Simulation summary

According to r²SCAN, Hf2ZrGeO8 (I-42m, No. 121) has an atomic volume of 10.9 Å³ per atom.

According to r²SCAN, Ce2Pd9Sb3 (Cmcm, No. 63) has an atomic volume of 18.8 Å³ per atom. In experiments on it, the volume is 18.48 Å³/atom (diffraction).

According to r²SCAN+rVV10, Nb2PdSn (Fm-3m, No. 225) has an atomic volume of 17.9 Å³ per atom.

According to r²SCAN+rVV10, SrSn3Se4 (Pm, No. 6) has an atomic volume of 27.7 Å³ per atom.

At the r²SCAN level, MgTaOsIr (F-43m) shows an atomic volume of 15.3 Å³ per atom.

According to r²SCAN, Hf2AlSi (Amm2) has an atomic volume of 18.0 Å³ per atom.

According to r²SCAN, Ti3C2N (Immm) has an atomic volume of 9.9 Å³ per atom.

At the r²SCAN level, HgCd4O5 (R-3m, No. 166) shows an atomic volume of 14.2 Å³ per atom.